Simulation summary

| compound | symmetry | experiment | functional | atomic volume [Å³/atom] |
|---|---|---|---|---|
| CsRbBr2 | P4/mmm, no. 123 | - | GGA-PBE | 39.6 |
| CuZn | P4/mmm, no. 123 | CuZn (Pm-3m): volume 12.77 Å³/atom (diffraction) | PET-OMat-S (machine-learned potential) | 13.0 |
| K3SbS4 | I-43m, no. 217 | K3SbS4 (Cmc21): volume 29.12 Å³/atom (diffraction) | PET-OMAD-S (machine-learned potential) | 28.1 |
| Al2Ga4P3As3 | Cm, no. 8 | - | GGA-PBE | 22.2 |
| B4 ZnO | - | volume 11.90 Å³/atom (293 K, diffraction) | GGA-PBE | 12.3 |
| SnGeSi4O12 | C2, no. 5 | - | rigid-ion Morse (force field) | 11.6 |
| InGaAl2O6 | Pm, no. 6 | - | GGA-PBEsol | 10.8 |
| TeSe | P4/mmm, no. 123 | - | rev-vdW-DF2 | 28.2 |
| PtNiSi2 | Pmc21, no. 26 | - | DFT-LDA | 13.1 |
| RbSrCl3 | Cmcm, no. 63 | - | PBE+D3(BJ) | 31.9 |
| BiNb2Ge2Sb | P4mm, no. 99 | - | PET-OMat-S (machine-learned potential) | 20.1 |
| chalcopyrite CuGaTe2 | - | - | SevenNet-0+D3(BJ) (machine-learned potential) | 26.8 |
| Ni3Al4 | C2/m, no. 12 | - | GGA-PBE | 14.5 |
| Sn3S2Se4 | C2/m | - | PBE+D3(BJ) | 24.5 |
| MgZn3S4 | P-43m | - | r2SCAN meta-GGA | 20.3 |
| SiO2 | C2221, no. 20 | volume 15.08 Å³/atom (diffraction) | SevenNet-l3i5 (machine-learned potential) | 15.8 |
| α-CaF2 | - | volume 13.58 Å³/atom (diffraction) | GGA-PBEsol | 13.3 |
| SiGeO4 | C2221, no. 20 | - | r2SCAN meta-GGA | 14.3 |
| Ga4AlAsP2Sb2 | Cm, no. 8 | - | PET-OMAD-S+D3(BJ) (machine-learned potential) | 22.9 |
| PdAgCuIn | P3m1, no. 156 | - | GGA-PBE | 17.1 |
| Zr4C3N | Pm-3m, no. 221 | - | GGA-PBEsol | 12.5 |
| SiGe5 | P21, no. 4 | - | RPBE | 21.6 |
| vacancy-ordered double perovskite Cs2PtCl6 | - | volume 29.41 Å³/atom (diffraction) | MACE-MPA-0 (machine-learned potential) | 34.0 |
| KNaTaNbO6 | Pmmm | - | MACE-MPA-0 (machine-learned potential) | 13.0 |